{"formula": "chalcopyrite BeSnAs2", "xc": "derived from AMSET without the carriers' screening of phonons (r2SCAN's bands fitted to HSE06's, with spin-orbit coupling), and from the phonons' Boltzmann equation (r2SCAN)", "maximum p-type thermoelectric figure of merit at 600 K (κL scaled from 300 K)": 0.15}
{"formula": "ordered ZnI1.5Cl1.5", "sg": "C2", "xc": "r2SCANh", "static εr": 6.5}
{"formula": "CAS2(0001) slab", "sg": "P-3c1", "xc": "r²SCAN", "remark": "may be polar", "E_surf [J/m2]": 2.51}
{"formula": "NaCoPdO4", "sg": "Imma", "xc": "HSE", "calculated minimum direct band gap [eV]": 2.55}
{"formula": "Li2ZnGa2O5", "sg": "Cm", "xc": "HSE", "formation energy [eV/atom]": -1.96}
{"formula": "Ba2NiTeO6", "sg": "R-3m", "xc": "r2SCAN+U", "volume per atom [Å3/atom]": 14.0, "experiment": "volume 13.87 Å³/atom (diffraction)"}
{"formula": "BeGaAsTe", "sg": "Pmn21", "xc": "r2SCAN+rVV10", "formation energy [eV/atom]": -0.36}
{"formula": "ordered Mg0.5Cd0.5", "sg": "Cmmm", "xc": "r²SCAN", "ρ_calc [g cm⁻³]": 5.43, "energy relative to the most stable decomposition products [meV atom⁻¹]": 8, "atomization energy per atom [eV/atom]": 1.49, "electronic density of states at the Fermi level N(EF) [per eV per atom]": 0.30}